Simulation summary

With PBEsol, we obtain for SrCd2Ga2 [I4/mmm] a formation energy from the elements of -0.37 eV atom⁻¹.
Calculations on Ga2InN3 [I-4m2] with PET-OMAD-S (machine-learned potential) yield a lattice thermal conductivity at room temperature, averaged over x, y and z of 75.60 W/m-K, a κ_L perpendicular to c at room temperature of 87.57 W/m-K and an orientation-averaged phonon thermal conductivity at room temperature for isotopically pure material of 82.57 W/m-K.
Calculations on Mo2RuCu [P4mm] with r²SCAN+D3(BJ) yield a volume of 14.0 A^3/atom.
With PBEsol, we obtain for Mg2Pb [Fm-3m] a Poisson's ratio (Voigt–Reuss–Hill average) of 0.245, a longitudinal wave speed c_L in a polycrystal of 3.647 km s⁻¹, an aggregate shear-wave velocity V_S of 2.120 km s⁻¹ and an elastic-constant Debye temperature T_D of 234.8 K. Experimentally, it has a Poisson's ratio of 0.21 and a Debye temperature of 244 K.
With PBE, we obtain for cubic NbC (remark: without LO-TO splitting) a highest phonon wavenumber at q = 0 (without LO–TO splitting) of 519 cm-1. In experiments on it, the zone-centre TO phonon is 17 THz (zone-centre optical mode, TO and LO not distinguished).
Calculations on CaSnN2 [R-3m] with PBEsol (remark: doubtful: the gap is so narrow that the bands may be inverted) yield a harmonic mean of the directional hole effective masses of 0.784 m_e.
Calculations on beta-Mg3As2 with PET-OMat-S (machine-learned potential) (remark: doubtful) yield a lattice thermal conductivity at room temperature, averaged over x, y and z of 1.587 W/m-K, a κ_L perpendicular to c at room temperature of 1.536 W/m-K, a c-axis component of the lattice thermal conductivity tensor at room temperature of 1.689 W/m-K and an orientation-averaged phonon thermal conductivity at room temperature for isotopically pure material of 1.596 W/m-K.
With PBEsol, we obtain for Ti2Ga [P6_3/mmc] (-3% equibiaxial strain in (0001)) an ε_zz (z normal to the (0001) plane) of 1.741 %.
With LDA, we obtain for Sc2GaAlN4 [R3m] an electron band mass of 0.36 m_e.
Calculations on fluorite-type SrCl2 (uniaxial strain ∥ [111]: -3%) with PBEsol yield a ΔE vs. the undeformed cell of 2.397 meV/atom and an applied uniaxial stress (σ > 0 for tension) of -0.895 GPa.
Calculations on alpha-quartz SiO2 (+1% equibiaxial strain in (0001)) with Tersoff (force field) yield a volume of 13.9 A^3/atom. As measured, unstrained SiO2 (P3121) has a volume of 12.58 Å³/atom (diffraction).
Calculations on antifluorite Na2Se with PBEsol yield a G_VRH of 15.53 GPa, a VRH Young's modulus of 38.71 GPa, an elastic stiffness coefficient c11 of 46.30 GPa, an elastic stiffness coefficient c12 of 15.05 GPa and an elastic stiffness coefficient c44 of 15.46 GPa.
With PBEsol, we obtain for Al2La [Fd-3m] (with the lattice vectors of Mg2La) an average nearest-neighbor distance ⟨d_NN⟩ of 3.244 angstrom and an avg. NN distance at the Al site (6 neighbors) of 3.068 angstrom.
Calculations on cubic BAs (uniaxial strain ∥ [110]: -2.25%) with r2SCAN yield a volume of 13.5 A^3/atom. Experiment gives unstrained BAs (F-43m) a volume of 13.63 Å³/atom (diffraction).
With r2SCAN, we obtain for cubic CsCdCl3 (under 1 GPa) a volume of 28.4 A^3/atom. When CsCdCl3 (Pm-3m) at ambient pressure is measured, the volume is 28.12 Å³/atom (diffraction).
Calculations on PtS [P42/mmc] (-4.5% biaxial strain in the (001) plane) with GW (G₀W₀@PBE) yield a calculated bandgap of 0.59 eV. In the lab, unstrained PtS (P42/mmc) shows a band gap of 0.64 eV (thermal gap).